{"formula": "SrTiO3 (strontium titanium oxide)", "sg": "R-3c", "xc": "DFT-HSE06", "cell volume per atom [Å³ per atom]": 11.8, "observed": "SrTiO3 (Pm-3m): volume = 11.91 Å³/atom (diffraction)"}
{"formula": "HfMnAu4", "sg": "P4/mmm", "case": "at 16 GPa", "xc": "DFT (LDA)", "magnetization M [μ_B/atom]": 0.64}
{"formula": "BrCl3PdTl2", "sg": "Amm2", "xc": "TASK", "calculated band gap Eg [eV]": 1.48}
{"formula": "As2SiSr", "sg": "I-42d", "xc": "PET-OMat-S (machine-learned potential)", "lowest zone-center optical phonon frequency (negative if imaginary) [cm⁻¹]": 58.33}
{"formula": "zinc-blende Si0.5Ge0.5", "case": "+2.25% uniaxial strain along [110]", "xc": "PET-OMat-S (machine-learned potential)", "strain energy [meV/atom]": 4.247, "uniaxial tensile stress (negative in compression) [GPa]": 2.788}
{"formula": "ordered Na0.5Li0.5AuF4", "sg": "C2/m", "case": "+3.6% biaxial strain in the (001) plane, other dimensions held", "xc": "DFT-PBEsol", "lowest zone-center optical phonon frequency (negative if imaginary) [cm⁻¹]": -99.63}
{"formula": "Co2Mo", "sg": "Cmcm", "case": "at 5 GPa", "xc": "DFT-PBEsol", "cell volume per atom [Å³ per atom]": 11.4}
{"formula": "BiInS3", "sg": "P2_1/m", "case": "+0.8% biaxial strain in the (010) plane", "xc": "DFT-HSE06", "calculated minimum direct energy gap [eV]": 2.385, "observed": "BiInS3 (Pnma): band gap = 1.3 eV (film, 500 nm, optical absorption)"}